First-principles data

* RuSi0.5Zr0.5 [Pm-3m], configurationally random alloy: r2SCAN meta-GGA alloy mixing energy E_mix 2.7 meV atom⁻¹, Ω (regular solution model) 0.021 eV per shared site, crystallographic density Dx 8.99 g/cc, V/V_Vegard − 1 1.0 %
* monoclinic Al4P6S18 [C2], neutral Al vacancy (V(Al)), 2a site (0, 0, 0), Al-rich conditions: r2SCAN+rVV10 unrelaxed E_form 6.59 eV, change in net magnetisation 1 Bohr magnetons
* SrMg2Pt [Cmcm], neutral Sr vacancy, Sr-rich: r2SCAN meta-GGA unrelaxed E_form 2.51 eV, change in net magnetisation 0.0 Bohr magnetons
* orthorhombic SrGeOSe2 [P212121]: r2SCAN meta-GGA theoretical bandgap 2.91 eV [experiment: band gap = 3.16 eV (UV-vis diffuse reflectance)]